ordered Sn$_{0.25}$Si$_{0.75}$ in P3m1, neutral Si vacancy (V$_\text{Si}$) (site 4 of 9), 36-atom host supercell by SOGGA11 => electronic DOS in a window of about ±0.4 eV centered on the Fermi energy 0.241 states/eV per atom
HfO$_8$Ti$_2$W in P-4m2 by HSE06 => electronic DOS in a window of about ±0.4 eV centered on the Fermi energy 0.151 states/eV per atom
Ag$_2$Ba$_2$Mg in P4/mbm by HSE06 => electronic DOS in a window of about ±0.4 eV centered on the Fermi energy 0.617 states/eV per atom
YSc6Se7S in P-4m2, middle pair by PBEsol => electronic DOS in a window of about ±0.4 eV centered on the Fermi energy 0.480 states/eV per atom
MnNb$_5$Ni$_2$Ta$_4$ in C2/m by BEEF-vdW => electronic DOS in a window of about ±0.4 eV centered on the Fermi energy 1.087 states/eV per atom
Co$_8$RhS$_8$ in I4/mmm, substitutional Sn on the Co site (Sn$_\text{Co}$), 1 out of 16 by HISS (remark: doubtful: the cell isn't fully relaxed) => electronic DOS in a window of about ±0.4 eV centered on the Fermi energy 0.192 states/eV per atom
Al$_4$Co$_3$Rh in P4/mmm by LAK => electronic DOS in a window of about ±0.4 eV centered on the Fermi energy 0.413 states/eV per atom
ordered Sn$_{0.125}$Ge$_{0.875}$ in Imm2, neutral antisite Ge on the Sn sublattice (Ge$_\text{Sn}$), 32-atom host supercell by GFN1-xTB (tight binding) => electronic DOS in a window of about ±0.4 eV centered on the Fermi energy 0.098 states/eV per atom
Al$_3$RuSc$_2$ in P6$_3$/mmc, substitutional Cd on the Al site (Cd$_\text{Al}$), with 16.7% cadmium by HSE06 (remark: doubtful: the average over energy may be far from the value at the Fermi level itself, and can even change the other way) => electronic DOS in a window of about ±0.4 eV centered on the Fermi energy 0.454 states/eV per atom
Sc3Pd12Al in P4/mmm by rMS-RPBEl => electronic DOS in a window of about ±0.4 eV centered on the Fermi energy 0.698 states/eV per atom
L12 Fe$_3$Ge by PBEsol => electronic DOS in a window of about ±0.4 eV centered on the Fermi energy 0.923 states/eV per atom, spin polarisation near the Fermi level -51.02 %, max. atomic spin moment m$_s$ 2.103 Bohr magnetons [experiment: ordered moment 2.2 μB (for Fe, magnetization and Mossbauer spectroscopy)]
Hf3Ta2NbC6 in P-3m1, neutral Hf vacancy (site 1 of 2), 36-atom cell by OFR2 => electronic DOS in a window of about ±0.4 eV centered on the Fermi energy 0.245 states/eV per atom
MgNSr$_3$ in Pm-3m by r2SCAN+rVV10 => electronic DOS in a window of about ±0.4 eV centered on the Fermi energy 0.752 states/eV per atom
MoP$_2$ in Cmc2$_1$, substitutional As on the P site (As$_\text{P}$) (5-fold site), with 12.5% arsenic by r2SCAN+SOC => electronic DOS in a window of about ±0.4 eV centered on the Fermi energy 0.172 states/eV per atom
Ag$_9$In$_2$Zn in P4/mmm, neutral antisite In on the Ag sublattice (In$_\text{Ag}$) (site 3 of 4), 24-atom host supercell by HSE06 => electronic DOS in a window of about ±0.4 eV centered on the Fermi energy 0.237 states/eV per atom
Co$_5$Ge$_4$Ni$_2$ in P3m1, substitutional Ga on the Co site (Ga$_\text{Co}$) (next to 7 Co, 6 Ge and 1 Ni), 1 out of 15 by PBEsol => electronic DOS in a window of about ±0.4 eV centered on the Fermi energy 0.862 states/eV per atom, spin polarisation near the Fermi level -24.46 %, total magnetic moment per cell 5.808 Bohr magnetons, max. atomic spin moment m$_s$ 1.045 Bohr magnetons
Co$_9$TiV$_2$ in P4/mmm, substitutional Mo on the vanadium site (Mo$_\text{V}$), 1 out of 8 by r²SCAN => electronic DOS in a window of about ±0.4 eV centered on the Fermi energy 0.870 states/eV per atom
CuAu11Si2 in Immm, middle pair by PBEsol => electronic DOS in a window of about ±0.4 eV centered on the Fermi energy 0.310 states/eV per atom, pair association energy (negative favors association) -0.052 eV
NbS in P-3m1, substitutional Pd on the Nb site (Pd$_\text{Nb}$), 1 out of 18 by HSE06 => electronic DOS in a window of about ±0.4 eV centered on the Fermi energy 0.414 states/eV per atom
IrN$_3$Sr$_3$ in P6$_3$/m, neutral interstitial O (O$_\text{i}$), 28-atom host supercell by rMS-RPBEl => electronic DOS in a window of about ±0.4 eV centered on the Fermi energy 0.581 states/eV per atom
Al$_4$Ca$_2$InPt$_3$ in P-4m2, substitutional Y on the Ca site (Y$_\text{Ca}$), with 12.5% yttrium by HSE06 => electronic DOS in a window of about ±0.4 eV centered on the Fermi energy 0.394 states/eV per atom
ordered Hf$_{0.5}$Zr$_{1.5}$Al in P-3m1 by HSE06 => electronic DOS in a window of about ±0.4 eV centered on the Fermi energy 0.692 states/eV per atom, Voigt–Reuss–Hill shear modulus 62.02 GPa, Hill-averaged Young's modulus 156.9 GPa, highest Gamma-point phonon wavenumber of the calculated cell 309.2 cm^-1, excess enthalpy over a mechanical mixture of P63/mmc Zr$_2$Al and P63/mmc Hf$_2$Al -2.705 meV atom⁻¹, isotropic Poisson ratio (VRH) 0.265
VSnSe4 in P-1 by r2SCAN+D3(BJ) => electronic DOS in a window of about ±0.4 eV centered on the Fermi energy 0.540 states/eV per atom, spin polarisation near the Fermi level 55.15 %, max. atomic spin moment m$_s$ 1.504 Bohr magnetons
PtTe$_5$ in P2/m by r²SCAN => electronic DOS in a window of about ±0.4 eV centered on the Fermi energy 0.277 states/eV per atom
S$_2$TaTe$_2$Zr in P3m1, substitutional vanadium on the Ta site, 1 out of 4 by rVV10 => electronic DOS in a window of about ±0.4 eV centered on the Fermi energy 0.464 states/eV per atom, spin polarisation near the Fermi level 10.11 %, total magnetic moment per cell 2.805 Bohr magnetons, max. atomic spin moment m$_s$ 1.891 Bohr magnetons
IrPdTi$_6$ in Pm-3, substitutional Co on the Ir site (Co$_\text{Ir}$), 1 out of 4 by LDA => electronic DOS in a window of about ±0.4 eV centered on the Fermi energy 1.422 states/eV per atom
ZrTiPd2Cu2Al2 in P-4m2, neutral Cu-on-Pd antisite, 32-atom cell by optPBE-vdW => electronic DOS in a window of about ±0.4 eV centered on the Fermi energy 0.427 states/eV per atom
Fe$_6$Ni$_4$PdPt in P4mm, substitutional Cu on the Ni site (Cu$_\text{Ni}$) (site 3 of 4), with 25% copper by LDA => electronic DOS in a window of about ±0.4 eV centered on the Fermi energy 0.951 states/eV per atom, spin polarisation near the Fermi level -35.43 %, total magnetic moment per cell 17.89 Bohr magnetons, max. atomic spin moment m$_s$ 2.587 Bohr magnetons
Pd$_5$ScSi in P4/mmm, neutral Sc interstitial (Sc$_\text{i}$), 28-atom host supercell by r²SCAN => electronic DOS in a window of about ±0.4 eV centered on the Fermi energy 0.173 states/eV per atom
TaPt9Ga2 in P4/mmm by WC => electronic DOS in a window of about ±0.4 eV centered on the Fermi energy 0.423 states/eV per atom
Al$_5$CuZr$_2$ in Pbam, substitutional Hf on the Zr site (Hf$_\text{Zr}$), 1 out of 8 by r²SCAN => electronic DOS in a window of about ±0.4 eV centered on the Fermi energy 0.251 states/eV per atom
MgPdPtZr in F-43m, neutral antisite Pd on the Pt sublattice (Pd$_\text{Pt}$), 32-atom host supercell by optB86b-vdW => electronic DOS in a window of about ±0.4 eV centered on the Fermi energy 0.619 states/eV per atom